Stillinger-Weber (force field) run on ordered HgS0.4Se0.4Te0.2 in R3m finished: shear modulus (Hill average) = 18.13 GPa, Young's modulus (Hill average) = 48.91 GPa, elastic constant C11 = 76.85 GPa, elastic constant C12 = 42.47 GPa, elastic constant C13 = 40.05 GPa, elastic constant C33 = 86.73 GPa
PET-OMat-S (machine-learned potential) run on NbReS4 in P-6m2 (remark: doubtful: it includes the strain energy of another functional's geometry) finished: formation energy = -0.64 eV/atom
SCAN run on Zr2TiPtSi4 in Pm, +2% biaxial strain in the (100) plane, other dimensions held finished: theoretical band gap = 0.00 eV
PET-MAD-S 1.6 (machine-learned potential) run on Pt4Na7Sb in R3 finished: formation energy = -0.12 eV/atom
PBEsol run on NbMoN2 in P-3m1 finished: density of states within about 0.2 eV of the Fermi level = 0.397 states/eV per atom
PBE run on Re3Mn3Sn2 in Pm finished: magnetic moment = 1.01 μB/atom
TPSS run on VNbO4 in Cmmm, at 10 GPa finished: magnetic moment = 0.32 μB/atom
SevenNet-l3i5 (machine-learned potential) run on InScZnO4 in R3m (remark: without LO-TO splitting) finished: highest zone-center phonon = 586 cm-1
PBE0 run on NaCd4P3 in R-3m finished: theoretical smallest direct gap = 1.288 eV
PBE run on MgZnO2 in P-4m2, +4.5% shear strain between [100] and [001] (remark: without LO-TO splitting) finished: highest zone-center phonon = 522 cm-1
LDA run on ordered Sc0.5Al0.5N in P-3m1 finished: theoretical smallest direct gap = 1.239 eV
r2SCAN run on MgO, sheet finished: mean distance to the nearest neighbour = 1.985 Å, height between the outermost atoms = 0.000 Å, lattice constant a = 2.808 Å, mean distance from the Mg site to its 4 nearest neighbours = 1.985 Å
PET-OMat-S (machine-learned potential) run on VW2MoSi8 in P4/mmm finished: shear modulus (Hill average) = 153.8 GPa, Young's modulus (Hill average) = 366.9 GPa, elastic constant C11 = 338.1 GPa, elastic constant C12 = 142.7 GPa, elastic constant C13 = 100.5 GPa, elastic constant C33 = 433.4 GPa
LDA run on Ge2SbGaTe5 in P3m1, under biaxial strain of +1.6% in the (0001) plane, other dimensions fixed finished: density of states within about 0.2 eV of the Fermi level = 0.270 states/eV per atom
r2SCAN run on SnO2 in P42/nmc (remark: doubtful) finished: mean distance to the nearest neighbour = 2.019 Å, mean distance from the Sn site to its 4 nearest neighbours = 2.019 Å
PBEsol run on InKH2O2 in C2 finished: volume = 13.8 Å³/atom
PBEsol run on Co3Au3Sn2 in Amm2, -3% strain along [100], no Poisson relaxation finished: theoretical band gap = 0.00 eV
PBE run on GeSi3 in R3m, +2% biaxial strain in the (0001) plane, other dimensions held (remark: without LO-TO splitting) finished: highest zone-center phonon = 461 cm-1 [experiment: Si0.75Ge0.25 (diamond-type random alloy, Fd-3m): highest zone-centre phonon = 502 cm⁻¹ (film, 300 K, Raman scattering)]
rigid-ion Morse (force field) run on ordered Ge0.5Sn0.25Si0.25O2 in Immm, -1.6% isotropic strain within the (010) plane finished: energy relative to the unstrained cell = 9.109 meV/atom, mean in-plane stress, positive in tension = -9.555 GPa
revPBE run on TiVO4 in I41md finished: density of states within about 0.4 eV of the Fermi level = 0.325 states/eV per atom, spin polarisation near the Fermi level = 88.89 %, largest spin moment on one atom = 0.751 μB
MACE-MPA-0 (machine-learned potential) run on YInGa2O6 in R3 finished: bulk modulus = 161 GPa
PBE+D3(BJ) run on VSnS4 in C2/m finished: lattice constant a = 12.49 Å, lattice constant b = 3.449 Å, lattice constant c = 6.264 Å, density = 4.226 g/cm³, mean distance to the nearest neighbour = 2.407 Å, β of the conventional cell = 119.8 °
r2SCAN run on YScPb in I4/mmm finished: volume = 27.2 Å³/atom
r2SCAN+rVV10 run on LiMn2O3 in C2/c, +3% isotropic strain within the (100) plane (remark: not the ground state) finished: density of states within about 0.4 eV of the Fermi level = 0.252 states/eV per atom, spin polarisation near the Fermi level = 99.30 %, largest spin moment on one atom = 3.902 μB, energy relative to the unstrained cell = 4.159 meV/atom, mean in-plane stress, positive in tension = 1.065 GPa
LDA run on GeSnO2 in P4/nmm finished: volume = 14.9 Å³/atom
PBEsol run on Hf3VO8 in C2/m finished: largest spin moment on one atom = 0.980 μB
rSCAN run on ordered Ta0.25Nb0.75C in Cmmm, +2% isotropic strain within the (001) plane finished: density of states within about 0.2 eV of the Fermi level = 0.349 states/eV per atom
PBEsol run on antifluorite Rb2O in Fm-3m finished: shear modulus (Hill average) = 10.00 GPa, Young's modulus (Hill average) = 26.74 GPa, elastic constant C11 = 63.27 GPa, elastic constant C12 = 9.28 GPa, elastic constant C44 = 4.38 GPa
PBEsol run on zincblende GaP in F-43m (remark: without LO-TO splitting) finished: highest zone-center phonon = 357 cm-1 [experiment: highest zone-centre phonon = 367.3 cm⁻¹ (zinc blende, 300 K, Raman scattering)]
HSE06 run on Pb3Hf2SnO9 in Pm finished: theoretical band gap = 3.86 eV
r2SCAN run on AuAgHg2 in Pmm2, -0.75% isotropic strain within the (001) plane finished: density of states at the Fermi level = 0.319 states/eV per atom
r2SCAN run on Ba2BiTaO6 in R-3, -1.6% isotropic strain within the (0001) plane finished: hole mass (harmonic mean over directions) = 0.393 m_e, energy relative to the unstrained cell = 5.892 meV/atom, mean in-plane stress, positive in tension = -3.712 GPa